| Crystal | Symmetry | System | Functional | Remark | Result | expt. |
|---|---|---|---|---|---|---|
| FeZn3O4 | No. 38 | uud state | DFT-LDA | - | net moment 0.2 μB/atom | - |
| Lu5Se4P | I4/mmm | - | WC | - | density of states within about 0.2 eV of the Fermi level 0.362 states/eV per atom | - |
| Hg3Zn5S6Se2 | No. 156 | - | r²SCAN | - | energy of formation -0.6 eV/atom | - |
| Sc4AuHgC2 | No. 187 | - | MS-B86bl | - | volume 18 Å³/atom | - |
| BiS2 | C2/m | - | r²SCAN0 | - | computed band gap 2.5 eV | band gap = 1.1 eV (monoclinic high-pressure phase, powder, UV-Vis-NIR spectroscopy) |
| CaAlNO | No. 29 | - | r²SCAN | - | hole mass (harmonic mean over directions) 1.632 m_e | - |
| Ga3AlPSb3 | No. 25 | - | DFT-LDA | doubtful: the gap is so narrow that the bands may be crossed or inverted | computed smallest direct gap 0.066 eV | - |
| Co2Al5 | No. 166 | ↑↓↑↓ spin stacking of (11-20) planes | GGA-PBEsol | - | net moment 0.0 μB/atom | - |
| AgCd2GaS4 | No. 31 | -4.5% isotropic strain within the (001) plane | GLLB-SC | - | hole mass (harmonic mean over directions) 0.518 m_e | - |
| TiHf3S6Se2 | No. 166 | - | PET-OMAD-S (machine-learned potential) | - | energy of formation -1.5 eV/atom | - |
| C6H18Cr2N12 | No. 148 | -0.8% [1-100] uniaxial strain | rVV10 | - | volume 10 Å³/atom | - |
| MoCu3S4 | No. 46 | - | GGA-PBEsol | - | density of states within about 0.4 eV of the Fermi level 0.400 states/eV per atom; energy relative to the P-43m order 106.6 meV/atom | - |
| YbPt5 | No. 191 | +0.8% [0001] uniaxial strain | r²SCAN | - | mean transverse strain -0.242 % | - |
| Mg2SnSiN4 | No. 121 | under 1.5 GPa | TPSS | - | volume 12 Å³/atom | - |
| NbRuSi | No. 189 | - | r²SCAN | - | density 8.361 g/cm³; mean distance to the nearest neighbour 2.524 Å; lattice constant a 6.371 Å; lattice constant c 3.764 Å; mean distance from the Nb site to its 11 nearest neighbours 2.823 Å | - |
| Nb5WCo4 | P4/mmm | +1.5% uniaxial strain along [001], other dimensions held | HISS | - | computed band gap 0.0 eV | - |
| NiAl2B2 | No. 127 | - | HSE | - | density of states within about 0.2 eV of the Fermi level 0.195 states/eV per atom; shear modulus (Hill average) 120.2 GPa; Young's modulus (Hill average) 298.9 GPa; elastic constant C11 442.8 GPa; elastic constant C12 76.00 GPa; elastic constant C13 82.64 GPa | - |
| Sr5N2Se2 | C2/m | +3% biaxial strain in the (001) plane, other dimensions held | GGA-PBEsol | - | computed band gap 0.6 eV | - |
| Co2AlGa2 | No. 164 | - | r²SCAN | - | density 7.093 g/cm³; mean distance to the nearest neighbour 2.403 Å; lattice constant a 3.991 Å; lattice constant c 4.824 Å; mean distance from the Ga site to its 11 nearest neighbours 2.646 Å | - |
| Hf2Ge | No. 140 | -3% [110] uniaxial strain | HSE | doubtful | density of states within about 0.2 eV of the Fermi level 0.355 states/eV per atom | - |
| NiCu2Sn4 | R-3m | - | PET-OMat-S (machine-learned potential) | - | energy of formation -0.1 eV/atom | - |
| CO2 | No. 15 | under 6 GPa | HSE06+D3(BJ) | - | volume 12 Å³/atom | CO2 (Pa-3) at ambient pressure: volume = 14.82 Å³/atom (150 K, diffraction) |
| Ni5Al3 | No. 156 | spin-polarized, FM | HSE | - | computed band gap 0.0 eV | - |
| Mn4Co3Ni | P4/mmm | - | PBEsol+SOC | - | net moment 2.1 μB/atom | - |
| V4GaGe | No. 123 | - | DFT-LDA | - | energy of formation -0.3 eV/atom | - |
| Bi4SeSTe4 | No. 6 | - | r²SCAN+D3(BJ) | - | energy of formation -0.3 eV/atom | - |
| Mg5VO6 | No. 12 | - | PET-OMat-S (machine-learned potential) | - | shear modulus (Hill average) 110.3 GPa; Young's modulus (Hill average) 263.4 GPa; Poisson's ratio (Hill average) 0.194; longitudinal speed of sound in a polycrystal 8.770 km/s; transverse speed of sound in a polycrystal 5.404 km/s; elastic Debye temperature 828.5 K | - |
| Bi2RuTiO6 | No. 166 | under 4.5 GPa | r²SCAN | - | lattice constant a 5.412 Å; lattice constant c 14.65 Å; density 8.885 g/cm³; mean distance to the nearest neighbour 2.038 Å; shortest distance from Ru to its first shell of neighbours 2.041 Å; longest distance from Ru to its first shell of neighbours 2.041 Å | - |
| AlGa4NP4 | No. 160 | - | DFT-LDA | doubtful: the gap is so narrow that the bands may be crossed or inverted | computed smallest direct gap 0.126 eV | - |
| Ge4Zn2O4Br3Cl | No. 1 | under 8 GPa | evGW0@r²SCAN | - | computed band gap 3.0 eV | - |
| LaTaO4 | No. 61 | +2.4% equibiaxial strain in (001), other strain components zero | r²SCAN+SOC | - | hole mass (harmonic mean over directions) 1.017 m_e; energy relative to the unstrained cell 18.97 meV/atom; mean in-plane stress, positive in tension 8.240 GPa | - |
| NaCaCoH6 | No. 216 | at the lattice parameters of NaSrCoH6 | HSE | - | mean distance to the nearest neighbour 1.774 Å; mean distance from the Ca site to its 12 nearest neighbours 2.572 Å | - |